| crystal | symmetry | system | method | remark | result | expt. |
|---|---|---|---|---|---|---|
| TiW₄SiB₂(310) | I4/mcm, tetragonal | - | r²SCAN | - | surface energy 3.25 J/m2 | - |
| CoScVS₄ | C2/m, monoclinic | - | r2SCAN+rVV10 | - | formation energy -1.17 eV/atom | - |
| MnFeB | C2/m, monoclinic | - | r²SCAN | - | bulk modulus 181 GPa | - |
| LaTa₂NbN₆ | Pnma, orthorhombic | - | HSE | - | calculated least direct gap 2.27 eV; density 8.52 g/cm³ | - |
| LiBe₄In₄Al₅Si₆N₂₀(120) | Pc, monoclinic | - | r²SCAN | may be polar | surface energy 1.99 J/m2 | - |
| CmSBr | Pmmn, orthorhombic | - | HSE | - | calculated band gap 3.59 eV | - |
| FeCuAsI | P4/nmm, tetragonal | - | r2SCAN+rVV10 | - | largest atomic moment 2.88 μB; magnetisation 0.00 T; size of the spin polarisation at Fermi level 0.00 %; lead of parallel spins over the best other order -271 meV per magnetic atom | - |
| ZrTe2 | P63/mmc | - | r2SCAN+rVV10 | - | volume 31.5 Å³/atom | - |
| Ba₂Sr₂BiSbTe | P2₁2₁2₁, orthorhombic | - | r2SCAN+rVV10 | - | volume 38.7 Å³/atom | - |
| NiPd₂O₅ | P3̄, trigonal | - | r2SCAN+U | the magnetic order is undecided | largest atomic moment 1.65 μB; magnetisation 0.00 T; lead of parallel spins over the best other order -4 meV per magnetic atom | - |
| Sc₆ReAs₂ | P6̄2m, hexagonal | - | r²SCAN | - | formation energy -0.81 eV/atom | - |
| Co₆CuP₄ | P6̄m2, hexagonal | - | r²SCAN | - | shear modulus 99 GPa; Young's modulus 259 GPa | - |
| Li₃Mg₂Ni₂RuO₈(101) | Cmm2, orthorhombic | - | r²SCAN | - | surface energy 1.09 J/m2 | - |
| PbCuF₄ | I4/mcm, tetragonal | double counting: following, bands: r2scan, kelvin: 600 | r2SCAN+DMFT at 600 K | - | magnetic ions' share of the states at the poorer edge of the gap by DMFT, taken as 0 if there is no gap or a wide band sets it 8 % | - |
| Y₃MgSn₂ | P3̄m1, trigonal | - | r²SCAN | - | volume 26.6 Å³/atom | - |
| Ca4MgAgSi2 | I4/mcm | - | r²SCAN | - | density 2.97 g/cm³; cohesive energy 3.18 eV/atom; states at Fermi level 0.506 per eV per atom | - |
| FeInO₃ | R3m, rhombohedral | - | HSE | - | magnetic moment 0.00 μB/atom | - |
| Cu₄ZnO₃ | Pmmm, orthorhombic | - | r²SCAN | - | magnetic moment 0.00 μB/atom | - |
| Mo(N₃)₃ | Pm3̄m, cubic | - | r²SCAN | - | magnetic moment 0.00 μB/atom | - |
| CaLa₂ZrSe₆ | P3̄1m, trigonal | - | r²SCAN | - | density 4.42 g/cm³; energy above competing phases 95 meV/atom; cohesive energy 5.11 eV/atom | - |
| Mg₃Fe₉O₁₆ | P1, triclinic | - | r2SCAN+U | - | magnetic moment 0.50 μB/atom | - |
| Bi₂SiS₅ | P2₁/c, monoclinic | - | HSE06+D3 | - | formation energy -0.50 eV/atom | - |
| Mn₃BC | Cmcm, orthorhombic | - | r²SCAN | - | volume 9.6 Å³/atom | - |
| Cu₂Se | P4₃2₁2, tetragonal | - | the RPA on formation and cohesion (on r2SCAN's orbitals) | - | formation energy by the RPA -0.17 eV per atom; cohesive energy by the RPA 3.13 eV per atom | Cu2Se (phase not stated): cohesive energy = 3.34 eV per atom (heats of formation); Cu2Se (α): formation enthalpy = -59.3 kJ/mol (298.15 K, direct synthesis calorimetry) |
| MnZr₂Se₄ | C2/m, monoclinic | - | r²SCAN | - | largest atomic moment 4.16 μB; magnetisation 0.00 T; size of the spin polarisation at Fermi level 0.00 %; lead of parallel spins over the best other order -11 meV per magnetic atom | - |
| InSn₂As | R3m, rhombohedral | - | r2SCAN+rVV10 | - | density 5.61 g/cm³; energy above competing phases 62 meV/atom; cohesive energy 3.28 eV/atom; states at Fermi level 0.03 per eV per atom | - |
| MoNi2Si2 | Ibam | - | r²SCAN | - | density 7.32 g/cm³; energy above competing phases 130 meV/atom; cohesive energy 5.24 eV/atom; states at Fermi level 0.38 per eV per atom | - |
| IrZn₂Sb | P2₁, monoclinic | - | r2SCAN+rVV10 | - | magnetic moment 0.00 μB/atom | - |
| WC-type VN | P-6m2 | - | r²SCAN | - | bulk modulus 356 GPa | VN (Fm-3m): bulk modulus = 268 GPa (single crystal, film, Voigt-Reuss-Hill average of measured single-crystal elastic constants) |
| YCdAsO | P4/nmm, tetragonal | - | HSE | - | volume 19.0 Å³/atom | - |
| HfTi2O6 | C2/m | - | r²SCAN | - | volume 11.5 Å³/atom | - |
| Ni9O10 | P-1 | - | r2SCAN+U | - | largest atomic moment 1.66 μB; magnetisation 0.00 T; lead of parallel spins over the best other order -68 meV per magnetic atom | - |